Computed values

PBE run on O1 S1 Sn1 (Pna2₁) (remark: doubtful: the cell and its end members may not have kept one structure) finished: energy of mixing from SnO2 and SnS2 in the Pbcn structure = 182.6 meV/atom
LDA run on LiAsF₆ (lithium hexafluoroarsenate(V)) (R-3), Si_As center, 1 out of 4 finished: net spin moment of the cell = 1 μB, largest spin moment on one atom = 0.121 μB
PBE+D3(BJ) run on monoclinic molybdenum(IV) telluride, 2D sheet, thickness of 2 layers finished: work function = 4.44 eV [expt.: MoTe2 (1T' (monoclinic), P21/m): work function = 4.5 eV (film, UPS)]
PW91 run on ordered Ge₀.₂₅Si₀.₇₅O₂ (P2/m), V_Si× center (site 1 of 2), 48-atom simulation cell, with respect to the elemental phases (remark: doubtful: it includes the strain energy of another functional's geometry) finished: formation energy = 13.47 eV
PBE run on ordered AlAs₀.₅Sb₀.₅ (R3m), V_As× center, 28-atom simulation cell, with respect to the elemental phases finished: formation energy = 3.70 eV
HSE06@PBE run on BiSeCl (Pnma), (001) surface, 15.6 Å film finished: ionization potential = 6.50 eV
r²SCAN+D3(BJ)-ATM run on rhombohedral sodium niobium oxide (R3c), N_O center, 1 out of 18 finished: net spin moment of the cell = 1 μB, largest spin moment on one atom = 0.585 μB
PBE run on B1 Co1 Re1, thin film exposing the (100) face, ~8 Å thick, outermost Co replaced by Pt finished: density of states within about 0.2 eV of the Fermi level = 0.684 states/eV per atom
HSE06 run on Sn6SiGeO16 (Immm) (remark: doubtful: it includes the strain energy of another functional's geometry) finished: energy of mixing from Sn3GeO8 and Sn3SiO8 in the Cmmm structure = 2.255 meV/atom
BLYP run on CuO (copper(II) oxide) (P4₂/mmc), (101) surface, film thickness 7.6 Å (remark: doubtful: it includes the strain energy of another functional's geometry) finished: surface energy = 0.35 J/m²
PBEsol run on beta-trisilicon tetranitride, Al_Si center, 1 out of 12 (remark: doubtful: the moment doesn't fit the electron count, so bands are partly filled on this k-mesh) finished: net spin moment of the cell = 0.851 μB, largest spin moment on one atom = 0.145 μB
SevenNet-l3i5+D3(BJ) (machine-learned potential) run on ZrO2 (Pca21), (100) surface, 13.1 Å film finished: surface energy = 1.54 J/m² [expt.: ZrO2 (monoclinic, P21/c): mean surface energy = 2.9 J/m² (surface enthalpy, hydrated surface, averaged over facets, calorimetry on nanoparticles)]
PBE run on InI (Cmcm), (001) surface, 11.7 Å film finished: electron affinity = 3.50 eV
PET-MAD-S 1.6 (machine-learned potential) run on rock-salt lanthanum monosulphide, (001) surface, film thickness 5.8 Å finished: surface energy = 0.66 J/m²
MACE-MPA-0 (machine-learned potential) run on Hf1 N6 Nb2 Ta2 Zr1 (Cm) finished: formation energy = -1.31 eV per atom
r2SCAN run on Bi1 Li1 (P4/mmm), (110) surface, film thickness 14.1 Å finished: density of states within about 0.2 eV of the Fermi level = 0.411 states/eV per atom
PBE run on InGaAl2N4 (I-4), (100) surface, 4.6 Å film finished: electron affinity = 4.08 eV
LAK run on As1 Li4 P3 Zn4 (P-43m) (remark: doubtful: it includes the strain energy of another functional's geometry) finished: formation energy = -0.62 eV per atom
PBEsol run on Al1 As2 Ga2 P1 (Cm), (010) surface, film thickness 5.9 Å finished: ionization potential = 5.25 eV
r²SCAN+rVV10 run on 2H graphite (carbon) finished: volume = 8.7 Å³ per atom [expt.: volume = 8.82 Å³/atom (diffraction)]
BLYP run on BaPtAs (P213), (001) surface, 6.7 Å film finished: work function = 2.71 eV
LDA run on Br2 Cl4 Li3 Na3 (C2/m) finished: formation energy = -2.00 eV per atom
LDA run on Cu2 Ga1 In1 O16 W4 (C2) (remark: doubtful) finished: mean electron effective mass = 1.92 electron masses
PBEsol run on Ga1 In3 P1 Sb3 (Cm) finished: density = 5.497 g/cm³, mean distance to the nearest neighbour = 2.635 Å, lattice constant a = 14.70 Å, lattice constant b = 4.410 Å, lattice constant c = 7.674 Å, β of the conventional cell = 100.1 °